Simulation summary

InGaBP3(11-20) surface (P3m1), 7.5 Å thick film
functional: PBE+D3
electron affinity: 4.21 eV

Ga2AlNP2(100) surface (Imm2), 3.6 Å thick film
functional: PBE0@PBE
electron affinity: 3.48 eV

ordered InAs0.5P0.5(11-20) surface (P3m1), 6.3 Å thick film
functional: r2SCAN meta-GGA
electron affinity: 4.14 eV

ordered In0.5Ga0.5P0.5Sb0.5(11-20) surface (P3m1), 8.4 Å thick film
functional: DFT (PBE)
electron affinity: 3.85 eV

copper(I) oxide(111) surface (Pn-3m), 12.1 Å thick film
functional: DFT-LDA
electron affinity: 4.47 eV
measured: Cu2O (cuprite, Pn-3m): electron affinity = 3.2 eV

CaMg2Bi2(0001) surface (P-3m1), 15.2 Å thick film
functional: r2SCAN meta-GGA
electron affinity: 2.69 eV

In2Al2BAs5(010) surface (Cm), 6.0 Å thick film
functional: HSE06@PBE
electron affinity: 4.61 eV

ordered InP0.2As0.2Sb0.6(11-20) surface (R3m), 6.7 Å thick film
functional: PBEsol+D3(BJ)
electron affinity: 4.41 eV

SnPtS2Se2 (C2/m), atomically thin sheet, number of layers: 2
functional: rev-vdW-DF2
electron affinity: 4.95 eV

BZO(100) surface (I4/mcm), 11.9 Å thick film
functional: r2SCAN meta-GGA
electron affinity: 2.12 eV

BiSbSeTe2 (R3m), atomically thin sheet, 1-layer
functional: DFT-LDA
remark: doubtful
electron affinity: 4.68 eV

WSeTe (P-3m1), atomically thin sheet, 1-layer
functional: rSCAN
remark: doubtful
electron affinity: 4.09 eV

Si3GeSn2(100) surface (Imm2), slab thickness 8.2 Å, H-passivated
functional: DFT (PBE)
electron affinity: 3.52 eV

ordered Mg0.5Zn0.5Se(10-10) surface (P6_3mc), 10.8 Å thick film
functional: DFT-LDA
electron affinity: 4.39 eV

lanthanum lutetium oxide(11-20) surface (P3m1), 3.8 Å thick film
functional: DFT (PBEsol)
electron affinity: 1.63 eV

rhombohedral chromium trichloride, atomically thin sheet, number of layers: 2
functional: HSE06 hybrid DFT
electron affinity: 4.56 eV

ordered Mg0.5Zn0.5O(11-20) surface (R-3m), 6.0 Å thick film
functional: DFT (PBE)
electron affinity: 3.87 eV

HfSiC2(11-20) surface (P3m1), 8.4 Å thick film
functional: PW91
electron affinity: 2.62 eV

ordered Hf0.25Zr0.75O2(001) surface (Immm), 6.9 Å thick film
functional: AM05
electron affinity: 3.61 eV

ordered Sr0.5Ca0.5H2(010) surface (Pmc2_1), 20.8 Å thick film
functional: DFT (PBEsol)
electron affinity: 1.10 eV

rock-salt BaS (Fm-3m), (110) surface, 6.7 Å film
functional: HSE06 hybrid DFT
electron affinity: 1.97 eV
measured: BaS (cubic, Fm-3m): electron affinity = 0.84 eV (800 K)

Ba2AgSb (Fm-3m), (110) surface, 11.6 Å film
functional: HSE06@PBE
electron affinity: 2.44 eV

silicon dioxide, (10-10) thin film, approximately 7 Å thick
functional: r2SCAN+D3(BJ)
electron affinity: 4.87 eV

Na2Te (Fm-3m), (111) surface, 8.4 Å film
functional: DFT (PBE)
electron affinity: 1.95 eV